HSE06 gives high-temperature clinoenstatite (MgSiO3) [C2/c, No. 15] a calculated minimum direct energy gap of 6.74 eV and a calculated band gap with SOC of 6.58 eV. Experimentally, MgSiO3 (enstatite, Pbca) has a band gap of 8.8 eV (300 K, normal-incidence specular reflectance). r2SCAN gives Sc3Ir4Ga [R-3m] a calculated band gap E_g of 0.0 eV. r2SCAN shifted to the HSE06 gap gives Li5ReN4 [Pmmn, No. 59] an energy at which direct absorption first reaches 1 per micrometre of 4.30 eV, a calculated absorption threshold measured from the band-gap energy of 0.22 eV, an energy at which direct absorption first reaches 10 per micrometre of 4.48 eV, an α_dir(589 nm) of 0.00 per μm and a η_max of an ideal 0.5 μm thick solar cell (direct transitions only) of 0.0 %. r2SCAN+U gives SrFe3(PO4)3 [Imma, No. 74] an avg. Bader charge (Sr) of 1.72 e, an avg. Bader charge (Fe) of 1.71 e, an avg. Bader charge (P) of 3.87 e and an avg. Bader charge (O) of -1.54 e. r2SCAN+rVV10 predicts that C13H9BF2N2S [Cc, No. 9] has an avg. Bader charge (C) of 0.09 e, an avg. Bader charge (H) of 0.11 e, an avg. Bader charge (B) of 2.43 e, an avg. Bader charge (N) of -1.54 e, an avg. Bader charge (S) of 0.30 e and an avg. Bader charge (F) of -0.86 e. r2SCAN predicts that Y2Pd2In [C2/c, No. 15] has a λ_dip (reflectance) of 400 nm and a reflectance at the local minimum of the reflection spectrum of 34 %. r2SCAN+rVV10 gives Ba3MnThS6 [R-3c, No. 167] a CBM effective mass of 4.70 m_0. r2SCAN predicts that Er2WO6 [P2/c, No. 13] has a CBM effective mass of 5.10 m_0. r2SCAN+U gives YWO4 [Cmmm, No. 65] a site-averaged W spin moment (incl. induced contributions) of 1 μ_B. r2SCAN predicts that La5YN5 [C2/m, No. 12] has a shortest Y–N bond length of 2.48 Å and a shortest La–N bond length of 2.50 Å. r2SCAN+U+rVV10 predicts that Hg3VSe2F6 [C2/m, No. 12] has an electric field gradient (EFG) V_zz at vanadium nuclei of 10.6 ×10²¹ V/m², an electric field gradient asymmetry η at the vanadium nucleus of 0.13, an absolute value of the nuclear quadrupole coupling constant of vanadium of 13.3 MHz, a highest-frequency V NQR line of 2.85 MHz, an electric field gradient (EFG) V_zz at selenium nuclei of -3.45 ×10²¹ V/m² and an electric field gradient asymmetry η at the selenium nucleus of 0.15. r2SCAN gives Sc3Ru2RhSn3 [P-62m, No. 189] an average interband ε₂ between 800 and 2500 nm of 22. r2SCAN gives CsSmO2 [P63/mmc, No. 194] an occupation n_5p per Cs atom of 5.9, a mean energy of the filled cesium 5p states measured from the valence band edge of -7.80 eV, an occupation n_5d per Sm atom of 1.3, a mean energy of the filled samarium 5d states measured from the valence band edge of -1.50 eV, an occupation n_2p per O atom of 5.0 and a mean energy of the filled oxygen 2p states measured from the valence band edge of -0.97 eV. r2SCAN predicts that Y3Ni2Ge2 [Immm, No. 71] has a Bader volume averaged over Y sites of 16.5 Å3, a Bader volume averaged over Ni sites of 18.8 Å3 and a Bader volume averaged over Ge sites of 28.5 Å3. r2SCAN predicts that Ag9In2Ga [P4/mmm, No. 123] has an average interband ε₂ between 800 and 2500 nm of 24. r2SCAN+SOC predicts that K2Pb2Ge2O7 [P-3, No. 147] has a valence-band spin splitting of 0.00 meV, a valence-band linear Rashba/Dresselhaus spin-splitting coefficient of 0.00 eV Å, a conduction-band spin splitting of 0.00 meV and a spin-splitting parameter α of the conduction band of 0.00 eV Å. r2SCAN+rVV10 predicts that Cs2RbInP2 [Ibam, No. 72] has an occupation n_5p per Cs atom of 5.9, a mean energy of the filled cesium 5p states measured from the valence band edge of -9.61 eV, an occupation n_4p per Rb atom of 6.0, a mean energy of the filled rubidium 4p states measured from the valence band edge of -12.01 eV, an occupation n_5s per In atom of 1.1 and a mean energy of the filled indium 5s states measured from the valence band edge of -5.32 eV. r2SCAN predicts that LuFe6Ga6 [Immm] has a DOS(E_F) of 0.39 per eV per atom. r2SCAN predicts that the Mössbauer hyperfine parameters of 121Sb in BaAu6Sb2 [P4/mmm, No. 123] has a δ_IS (Sb, rel. to InSb) of -0.50 mm/s, a Sb quadrupole interaction eQV_zz of -6.43 mm/s, an electric field gradient (EFG) V_zz at antimony nuclei of 14.7 ×10²¹ V/m² and an electric field gradient asymmetry η at the antimony nucleus of 0.00. r2SCAN gives Sr2PtZn2 [C2/m, No. 12] a reflectivity for light of wavelength 450 nm of 52 %, a reflectivity for light of wavelength 550 nm of 49 %, a reflectivity for light of wavelength 633 nm of 51 % and a reflectivity for light of wavelength 650 nm of 53 %. r2SCAN+U gives β-RbMnCl3·2H2O a magnetic moment per atom of 0.0 μB/atom. r2SCAN predicts that BaRh12B6 [R-3m, No. 166] has a worst-axis ρ_0λ of 15.4 ×10⁻¹⁶ Ω m². r2SCAN predicts that ErCuAs2 [P4/nmm, No. 129] has an atomic volume of 18 A^3/atom. When ErCuAs2 (P4/nmm) is measured, the volume is 18.30 Å³/atom (293 K, diffraction). r2SCAN+rVV10 shifted to the HSE06 gap predicts that CsNbOCl4 [C2, No. 5] has a long-wavelength refractive index of 1.93, an ion-clamped dielectric constant of 3.72, a refractive index at a wavelength of 589 nm of 2.00, a birefringence Δn at long wavelengths of 0.108, a double refraction for 589 nm light of 0.148 and a V_d of 18.